Simulation summary

With DFT-PBE, we obtain for PtAg$_{3}$ in Pm$\bar{3}$m an incompressibility of 122 GPa.

Calculations on Sc$_{2}$Al$_{3}$B$_{3}$N$_{8}$ in Pm (under 2 GPa pressure) with DFT-PBEsol yield an effective mass of electrons of 1.18 m_0.

With HSE06@PBE, we obtain for RbCdGeAs$_{2}$ in P$\bar{1}$ (-3.6% [100] uniaxial strain) a theoretical E$_{g}$ (direct) of 1.361 eV.

Calculations on MgCdZn$_{2}$O$_{4}$ in Pm (+1.6% biaxial strain parallel to (001), zero out-of-plane strain) with DFT-PBE yield a theoretical band gap of 0.71 eV.

With DFT-PBEsol, we obtain for ZrHfSiN in R3m a density of 8.638 g/cc, an average nearest-neighbor distance of 2.365 Å, an a of 3.220 Å, a c-axis length of 20.03 Å and an average distance from the Zr site to its 3 nearest neighbors of 2.271 Å.

Calculations on cadmium indium sulfide (CdIn$_{2}$S$_{4}$) in C2 with DFT-r2SCAN yield an a of 8.101 Å, a unit cell dimension b of 11.16 Å, a c-axis length of 5.728 Å, a density of 4.262 g/cc and an average nearest-neighbor distance of 2.489 Å. Measurements on CdIn2S4 (cadmoindite, Fd-3m) find a density of 4.85 g/cm³ (given as specific gravity).

With PBE0, we obtain for ordered ZnSe$_{0.5}$Te$_{0.5}$ in P$\bar{4}$m2 (under biaxial strain of -0.5% in the (100) plane) a theoretical band gap of 2.64 eV. In the lab, unstrained ZnSe0.5Te0.5 (alloy, F-43m) shows a band gap of 2.3 eV.

With MACE-MPA-0 (machine-learned potential), we obtain for ordered NiSn$_{0.75}$Si$_{0.25}$ in Pm (under biaxial strain of +3% in the (010) plane) an E(ε) − E(0) of 3.113 meV per atom and a ⟨σ$_{∥}$⟩ (tension positive) of 0.896 GPa.

With PW91, we obtain for CaZn2Cu3 in Cmmm (+3% uniaxial strain along [100], other dimensions held) (remark: doubtful) an E(ε) − E(0) of 5.601 meV per atom.

Calculations on cubic perovskite silver tantalate (under biaxial strain of +3% in the (001) plane) with PET-OMat-S (machine-learned potential) yield an E(ε) − E(0) of 29.66 meV per atom and a ⟨σ$_{∥}$⟩ (tension positive) of 11.65 GPa.

Calculations on HfSnO$_{4}$ in P$\bar{4}$m2 with optB88-vdW yield a frequency of the lowest Γ-point optical mode (negative values denote imaginary frequencies) of 77.43 1/cm.

With SevenNet-l3i5 (machine-learned potential), we obtain for rhombohedral bismuth in R$\bar{3}$m (under 6 GPa pressure) a volume per atom of 32.5 Å³ per atom. Experimentally, Bi (R-3m) at ambient pressure has a volume of 34.99 Å³/atom (4 K, diffraction).

Calculations on CsCl-type LiPb with DFT-PBEsol yield an a of 3.504 Å, a density of 8.262 g/cc, an average nearest-neighbor distance of 3.035 Å, a min. Li–1NN distance of 3.035 Å and a maximum distance from Li to its first-shell neighbors of 3.035 Å. In the lab, it shows a = 3.529 Å (β, CsCl type, high-temperature phase).

With PBE+D3(BJ), we obtain for Sn$_{2}$SSe$_{2}$Te in P3m1 (under biaxial strain of +1% in the (0001) plane) a volume per atom of 25.9 Å³ per atom.

Calculations on HfAl in P-6m2 with DFT-PBE yield a volume per atom of 19.7 Å³ per atom.

Calculations on CaCdBr$_{4}$ in C2/m with PBE+D3(BJ) yield a volume per atom of 30.5 Å³ per atom.